DFT results

compound	symmetry	case	measured	theory	remark	result
K2ThTi2O7	Cmc21	-	-	HSE06 hybrid DFT	-	computed band gap 4.28 eV
Al3Mo4O20U	P-1	-	-	r2SCAN+U	-	formation energy -2.38 eV/atom
Co2Mn2NiRhSn2	P-4m2	-	-	r2SCAN meta-GGA	-	largest atomic moment 3.73 μB; magnetisation 1.14 T; size of the spin polarisation at Fermi level 74 %; lead of parallel spins over the best other order 128 meV per magnetic atom
CoCuPt3 (0001) surface	R3m	slab: large	-	r2SCAN meta-GGA	-	adsorption energy of H by r2SCAN -0.30 eV; adsorption energy of OOH by r2SCAN 4.31 eV; adsorption energy of H less that of OOH by r2SCAN -4.61 eV
LiZn2GaO4	Pmn21	-	-	r2SCAN meta-GGA	-	shear modulus 46 GPa; Young's modulus 122 GPa
Ag2MgSe4Si	I-4	selenium-site vacancy	-	the study of a defect in DD-RSH-CAM (with r2SCAN+rVV10's lattice and size correction)	-	defect's donor level by DD-RSH-CAM, below the conduction-band bottom 1.94 eV; defect's acceptor level by DD-RSH-CAM, above the valence-band top 2.51 eV; distance of the anion vacancy's deepest level from a band edge, by DD-RSH-CAM 0.92 eV
α-AlF3	-	-	band gap 11.0 eV (approximate value)	HSE06 hybrid DFT	-	computed band gap 10.53 eV
La2O7Pd2 (110) surface	Fd-3m	-	-	r2SCAN meta-GGA	may be polar	surface energy 1.30 J/m2
GaGe4RbSe10	Pc	-	-	HSE06 hybrid DFT	-	computed least direct gap 1.87 eV; computed band gap with spin-orbit coupling 1.67 eV
NaNbO3	Cc	-	-	r2SCAN meta-GGA	with most of the surface rearranged	flatness of the equilibrium shape 1.71
Cu5TaO6	C2/m	(110) surface	-	r2SCAN+U+rVV10	-	surface energy 1.02 J/m2
CdScTe4Y (110) surface	Imma	-	-	r2SCAN+rVV10	-	surface energy 0.54 J/m2
N10Na2Zr7	C2/m	temperature: 1600	-	PET-MAD, by classical dynamics at 300 K	-	linear thermal expansion at 300 K in dynamics under a universal potential 8.9 10⁻⁶/K
La9In3C2	P-3m1	-	-	r2SCAN+rVV10	-	shear modulus 32 GPa; Young's modulus 79 GPa
AsP2Rb2	Fmmm	-	-	HSE06 hybrid DFT	-	computed least direct gap 1.20 eV; computed band gap with spin-orbit coupling 1.16 eV
Mo12N21Sc4	P-62m	-	-	r2SCAN meta-GGA	-	bulk modulus 293 GPa
Dy5In2Ir2Lu3	F-43m	-	-	DFT (PBEsol)	4f moments left out	magnetic moment 0.00 μB/atom
Ni3Te	Cmcm	-	-	r2SCAN meta-GGA	-	shear modulus 34 GPa; Young's modulus 95 GPa
AlB2O6Y	C2/c	-	-	r2SCAN meta-GGA	-	shear modulus 144 GPa; Young's modulus 355 GPa
NbS14V7 (12-32) surface	P-3	-	-	r2SCAN meta-GGA	-	work function 5.34 eV
NiZn2	Pnma	-	-	r2SCAN meta-GGA	-	energy above competing phases 35 meV/atom; states at Fermi level 0.44 per eV per atom
CrCuO2	R-3m	-	-	r2SCAN meta-GGA	-	shear modulus 60 GPa; Young's modulus 161 GPa
LaSCl	R-3m	-	-	r2SCAN+rVV10	-	bulk modulus 26 GPa
Mg4STe3	Pmm2	-	-	r2SCAN+rVV10	-	density 3.51 g/cm³; energy above competing phases 44 meV/atom; cohesive energy 3.38 eV/atom
half-Heusler GePdZr (110) surface	-	-	-	r2SCAN+rVV10	-	surface energy 2.25 J/m2
C3La8N12 (2-1-12) surface	P-31m	-	-	r2SCAN meta-GGA	-	adsorption energy of whole CH4 in r2SCAN -0.16 eV
alpha-Pt2Si (112) surface	-	-	Pt2Si (I4/mmm): work function 5.17 eV (photoemission in ultrahigh vacuum)	r2SCAN+rVV10	-	work function 5.31 eV
F2Sn	Pbcn	-	-	a fit to the RPA's screening (on r2SCAN's bands)	-	inverse range of the screening 1.15 Å⁻¹
Sr6Mn2TiGe3O18	Pmmm	-	-	r2SCAN meta-GGA	-	density 5.92 g/cm³
As13Ho14Si4	P-3m1	compare: mixture	-	PBEsol against the same mixture relaxed again	-	energy in PBEsol above the mixture of its competing phases 31 meV per atom
inverse spinel CuGa2O4	P4_122	-	-	HSE06 hybrid DFT	-	volume 10.2 Å³/atom
B12F2Mg3Sc9	P31m	-	-	r2SCAN meta-GGA	-	formation energy -1.02 eV/atom